| Crystal | Symmetry | System | Method | Remark | Result | measured |
|---|---|---|---|---|---|---|
| CoVNaP2 | I-4m2, #119 | - | DFT-PBEsol | - | mass per unit volume 4.483 g/cm3; average nearest-neighbor distance 2.418 Å; lattice parameter along the a axis 3.854 Å; c-axis lattice parameter 9.716 Å; mean bond length between the Na site and its 20 nearest neighbours 3.184 Å | - |
| Sc5LuSe4Te4 | P-1, #2 | - | DFT-r2SCAN | - | mass per unit volume 5.457 g/cm3; average nearest-neighbor distance 2.759 Å; lattice parameter along the a axis 7.193 Å; b 7.988 Å; c-axis lattice parameter 7.989 Å; mean bond length between the Te site and its 5 nearest neighbours 2.973 Å | - |
| LiAgIn2Se4 | Aem2 | - | DFT-r2SCAN | - | mass per unit volume 5.008 g/cm3; average nearest-neighbor distance 2.550 Å; lattice parameter along the a axis 8.585 Å; b 8.541 Å; c-axis lattice parameter 11.94 Å | - |
| In3Ag12Fe | P4/mmm, #123 | - | DFT-r2SCAN | - | mass per unit volume 9.848 g/cm3; average nearest-neighbor distance 2.900 Å; lattice parameter along the a axis 4.170 Å; c-axis lattice parameter 16.43 Å; mean bond length between the Ag site and its 12 nearest neighbours 2.935 Å | - |
| HgCu2SiS2Te2 | Fmm2, #42 | - | DFT-r2SCAN | - | mass per unit volume 5.932 g/cm3; average nearest-neighbor distance 2.362 Å; lattice parameter along the a axis 8.306 Å; b 8.338 Å; c-axis lattice parameter 10.91 Å; mean bond length between the Si site and its 4 nearest neighbours 2.335 Å | - |
| FeTi2F9 | P-3m1, #164 | - | DFT-PBEsol | - | mass per unit volume 3.040 g/cm3; average nearest-neighbor distance 1.903 Å; lattice parameter along the a axis 5.491 Å; c-axis lattice parameter 6.747 Å; mean bond length between the Fe site and its 6 nearest neighbours 2.001 Å | - |
| Mo2CsScO8 | P-3m1, #164 | - | DFT-HSE06 | - | mass per unit volume 3.385 g/cm3; average nearest-neighbor distance 1.909 Å; lattice parameter along the a axis 5.838 Å; c-axis lattice parameter 8.274 Å; mean bond length between the Mo site and its 4 nearest neighbours 1.755 Å | - |
| Nb2La2C3 | C2/m, #12 | - | DFT-r2SCAN | - | mass per unit volume 6.690 g/cm3; average nearest-neighbor distance 2.298 Å; lattice parameter along the a axis 12.69 Å; b 3.512 Å; c-axis lattice parameter 6.101 Å; angle between the a and c axes of the conventional cell 114.2 degrees | - |
| Ru2Mo2W | I4mm, #107 | - | DFT-r2SCAN | - | mass per unit volume 12.60 g/cm3; average nearest-neighbor distance 2.620 Å; lattice parameter along the a axis 3.117 Å; c-axis lattice parameter 15.68 Å; mean bond length between the Ru site and its 14 nearest neighbours 2.905 Å | - |
| In3CuAuCo | P-3m1, #164 | - | DFT-r2SCAN | - | mass per unit volume 9.486 g/cm3; average nearest-neighbor distance 2.568 Å; lattice parameter along the a axis 4.184 Å; c-axis lattice parameter 15.34 Å; mean bond length between the In site and its 6 nearest neighbours 2.738 Å | - |
| ZnCdMgSe3 | P63mc, #186 | - | DFT-HSE06 | - | mass per unit volume 4.651 g/cm3; average nearest-neighbor distance 2.537 Å; lattice parameter along the a axis 4.191 Å; c-axis lattice parameter 20.61 Å; mean bond length between the Se site and its 4 nearest neighbours 2.571 Å | - |
| CoAl | Pnma, #62 | - | DFT-r2SCAN | - | mass per unit volume 6.102 g/cm3; average nearest-neighbor distance 2.431 Å; lattice parameter along the a axis 4.699 Å; b 4.049 Å; c-axis lattice parameter 4.916 Å; mean bond length between the Al site and its 11 nearest neighbours 2.545 Å | CoAl (Pm-3m): density 6.1 g/cm³ |
| GaMn2WB4 | Pmmm, #47 | - | DFT-PBEsol | - | mass per unit volume 9.323 g/cm3; average nearest-neighbor distance 1.958 Å; lattice parameter along the a axis 2.986 Å; b 3.033 Å; c-axis lattice parameter 7.996 Å; mean bond length between the Ga site and its 2 nearest neighbours 2.146 Å | - |
| OsPt6Ni | P4/mmm | - | DFT-PBEsol | - | mass per unit volume 20.56 g/cm3; average nearest-neighbor distance 2.719 Å; lattice parameter along the a axis 3.867 Å; c-axis lattice parameter 7.668 Å; mean bond length between the Os site and its 12 nearest neighbours 2.731 Å | - |
| PdRuHf2P2 | Pmm2, #25 | - | DFT-HSE06 | - | mass per unit volume 9.978 g/cm3; average nearest-neighbor distance 2.542 Å | - |
| Zn4Ag4Bi3Sb | I4mm | - | DFT-PBEsol | - | mass per unit volume 9.764 g/cm3; average nearest-neighbor distance 2.789 Å; lattice parameter along the a axis 5.914 Å; c-axis lattice parameter 14.02 Å; mean bond length between the Zn site and its 9 nearest neighbours 2.877 Å | - |
| Ti7Ir | Fm-3m, #225 | - | DFT-r2SCAN | - | mass per unit volume 6.619 g/cm3; average nearest-neighbor distance 2.860 Å; lattice parameter along the a axis 8.088 Å; mean bond length between the Ir site and its 12 nearest neighbours 2.860 Å | - |
| AuK3S2 | R32, #155 | - | DFT-PBEsol | - | mass per unit volume 2.687 g/cm3; average nearest-neighbor distance 2.682 Å; lattice parameter along the a axis 8.524 Å; c-axis lattice parameter 11.15 Å; mean bond length between the K site and its 2 nearest neighbours 3.072 Å | - |
| HgI | Pm-3m | at 0.5 GPa | r2SCAN+D3(BJ) | - | mass per unit volume 9.095 g/cm3; average nearest-neighbor distance 3.387 Å; minimum Hg–neighbor distance d_min 3.387 Å | HgI (tetragonal, I4/mmm) at ambient pressure: density 7.7 g/cm³ |
| Ni4Ir4Fe | I4/mmm, #139 | - | DFT-PBEsol | - | mass per unit volume 15.95 g/cm3; average nearest-neighbor distance 2.575 Å; lattice parameter along the a axis 7.795 Å; c-axis lattice parameter 3.630 Å; mean bond length between the Ir site and its 12 nearest neighbours 2.587 Å | - |
| Mn4LaCaGe4 | P4/mmm, #123 | - | DFT-PBEsol | - | mass per unit volume 6.693 g/cm3; average nearest-neighbor distance 2.544 Å; lattice parameter along the a axis 3.959 Å; c-axis lattice parameter 10.91 Å; mean bond length between the Mn site and its 4 nearest neighbours 2.402 Å | - |
| GaCl3 | P-1, #2 | under 8 GPa pressure | r2SCAN+D3(BJ) | - | mass per unit volume 3.707 g/cm3; average nearest-neighbor distance 2.142 Å; shortest Ga–X distance (X in the first shell) 2.096 Å; largest Ga–ligand distance in the first coordination shell 2.464 Å; volume change -30.79 % | GaCl3 (triclinic, P-1) at ambient pressure: density 2.47 g/cm³ |
| Sn3NbSSe7 | P3m1, #156 | - | r2SCAN+D3(BJ) | - | mass per unit volume 5.777 g/cm3; average nearest-neighbor distance 2.660 Å; lattice parameter along the a axis 3.728 Å; c-axis lattice parameter 24.69 Å; mean bond length between the Nb site and its 6 nearest neighbours 2.646 Å | - |
| UAuSb2 | P4/nmm | - | DFT-PBEsol | not the ground state | mass per unit volume 12.36 g/cm3; average nearest-neighbor distance 2.994 Å; lattice parameter along the a axis 4.345 Å; c-axis lattice parameter 9.656 Å; mean bond length between the Au site and its 4 nearest neighbours 2.892 Å | a = 4.375, c = 9.831 Å |